Computed values

Compound & Symmetry & Case & measured & Theory & Remark & Result \\
\hline
cubic ordered Sn0.5Ge0.5 & F-43m, #216 & pressurized to 2 GPa & - & r2SCAN+rVV10 & - & near-Fermi-level density of states (DOS, window half-width ≈ 0.2 eV) 0.008 states/eV per atom \\
W2MoSe9 & Cmmm & - & - & PET-OMAD-S (machine-learned potential) & - & Voigt–Reuss–Hill shear modulus 24.38 GPa; Hill Young's modulus EH 64.53 GPa \\
monoclinic NbW6 & C2/m, #12 & under biaxial strain of +1% in the (001) plane & - & WC & - & near-Fermi-level density of states (DOS, window half-width ≈ 0.2 eV) 0.382 states/eV per atom \\
rhombohedral ZnSiSb2 & R3m, #160 & - & - & GGA-PBE & - & lowest optical-branch frequency at the BZ center (negative for an imaginary mode) 44.30 cm⁻¹ \\
HfZrI8 & P2 & - & - & GGA-PBE & - & theoretical minimum direct energy gap 1.873 eV \\
ThNi2 & Fd-3m & on the lattice of ThIr2 & - & r²SCAN & - & near-Fermi-level density of states (DOS, window half-width ≈ 0.2 eV) 1.270 states/eV per atom; maximum site-projected spin moment 0.000 μB \\
hexagonal InScO3 & P63/mmc, #194 & at the lattice parameters of InGaO3 & - & PBE0 & - & theoretical minimum direct energy gap 5.105 eV \\
tetragonal TaSbO5 & I4mm, #107 & - & - & rSCAN & - & theoretical energy band gap 2.3 eV \\
orthorhombic Ta2WSi6 & C222, #21 & - & - & GGA-PBE & - & near-Fermi-level density of states (DOS, window half-width ≈ 0.2 eV) 0.281 states/eV per atom \\
hexagonal WSeTe & P63mc, #186 & - & - & HSE06@PBE & - & theoretical minimum direct energy gap 1.932 eV \\
cubic VHf & Pm-3m, #221 & - & - & CHGNet 0.3.0 (machine-learned potential) & not the ground state & bulk modulus B 162 GPa \\
marcasite-type ruthenium diarsenide & Pnnm, #58 & uniaxial [010] strain of +0.75% & - & r²SCAN & - & lowest optical-branch frequency at the BZ center (negative for an imaginary mode) 134.3 cm⁻¹ \\
orthorhombic KLaRu2O6 & Amm2, #38 & under biaxial strain of +3% in the (001) plane & - & GGA-PBEsol & - & longest center-to-vertex distance in the O coordination polyhedron 2.080 angstrom; ε⊥ (normal to the (001) plane) -2.977 % \\
tetragonal LaBiGa2O6 & P4/mmm, #123 & - & - & GGA-PBE & - & Voigt–Reuss–Hill shear modulus 92.11 GPa; Hill Young's modulus EH 234.6 GPa; second-order elastic constant C11 286.5 GPa; second-order elastic constant C12 115.9 GPa; second-order elastic constant C13 115.1 GPa \\
orthorhombic ScPb2TaO6 & Amm2, #38 & - & - & GGA-PBEsol & - & average volume per atom 14 Å3/atom \\
trigonal ZrMoN2 & P-3m1, #164 & - & - & GGA-PBE & - & formation energy per atom -0.8 eV/atom \\
monoclinic BT2 & C2, #5 & - & a = 16.909, b = 3.937, c = 9.419 Å (single crystal, on the paper's own axes), density = 5.2 g/cm³ (monoclinic, single crystal) & GGA-PBEsol & - & unit-cell parameter a 16.86 angstrom; lattice parameter b 3.913 angstrom; lattice parameter c 9.434 angstrom; crystallographic density Dx 5.144 g cm⁻³; mean distance to the closest neighbouring atom 1.951 angstrom; β angle of the conventional unit cell 103.0 ° \\
rhombohedral ordered Cd0.25Zn0.75S0.75Se0.25 & R3m, #160 & uniaxial [0001] strain of -1% & - & GGA-PBEsol & - & static dielectric constant ε0 10 \\
NaMgAs & P4/nmm & - & a = 4.417, c = 7.13 Å (diffraction) & GGA-PBEsol & - & unit-cell parameter a 4.382 angstrom; lattice parameter c 7.129 angstrom; crystallographic density Dx 2.966 g cm⁻³; mean distance to the closest neighbouring atom 2.778 angstrom; min. Na–1NN distance 2.966 angstrom; longest center-to-vertex distance in the Na coordination polyhedron 3.638 angstrom \\
orthorhombic ordered Hf0.25Zr0.5Ti0.25N & Imm2, #44 & under biaxial strain of +1.5% in the (001) plane & - & PET-MAD-S 1.6 (machine-learned potential) & - & average volume per atom 12 Å3/atom \\
orthorhombic RbSrMnO3 & Cmce, #64 & - & - & PBE+U & - & unit-cell parameter a 5.918 angstrom; lattice parameter b 11.41 angstrom; lattice parameter c 12.55 angstrom \\
orthorhombic ordered Cd0.5Zn0.5O & Pmc21, #26 & uniaxial [001] strain of +3% & - & RPBE & - & average volume per atom 15 Å3/atom \\
orthorhombic BaSrNiF6 & Aea2, #41 & - & - & PBE+U & - & theoretical Eg sampled on the k-grid (possibly larger than the full-zone gap, set to 0 when less than 0.1 eV) 3.94 eV \\
Zn6SSe3Te2 & P3m1 & - & - & HSEsol & - & theoretical minimum direct energy gap 1.289 eV \\
trigonal Hf3S4Se2 & P-3m1, #164 & under biaxial strain of +1.5% in the (0001) plane & - & HSE06@PBE & - & theoretical minimum direct energy gap 2.360 eV \\
tetragonal HfZr2NbO8 & P-4m2, #115 & under biaxial strain of -0.75% in the (001) plane & - & LDA & doubtful: the average over energy may be far from the value at the Fermi level itself, and can even change the other way & near-Fermi-level density of states (DOS, window half-width ≈ 0.4 eV) 0.260 states/eV per atom \\
AlGaCdS4 & - & sheet & - & optB88-vdW & doubtful & work function φ 6.6 eV \\
rhombohedral ZnTlGaO4 & R3m, #160 & pressurized to 1.5 GPa & - & SCAN & - & theoretical minimum direct energy gap 0.752 eV \\
ZnS & R3m & - & ZnS (β, F-43m): band gap = 3.6 eV (0 K) & GGA-PBE & - & theoretical minimum direct energy gap 2.043 eV \\
monoclinic ordered Mg0.25Zn0.75O & Cm, #8 & ε_biax = +4.5% in the (001) plane, all other strains zero & - & GGA-PBEsol & - & CBM effective mass 0.17 mₑ \\
Ga4Al2N3As3 & P3m1 & -3% biaxial strain in the (0001) plane & - & GGA-PBEsol & - & average volume per atom 16 Å3/atom \\
trigonal Cd4As2S & P3m1, #156 & under biaxial strain of -1% in the (0001) plane & - & GGA-PBE & - & near-Fermi-level density of states (DOS, window half-width ≈ 0.2 eV) 0.086 states/eV per atom; E(ε) − E(0) 1.676 meV atom⁻¹; average in-plane stress (tensile positive) -0.913 GPa \\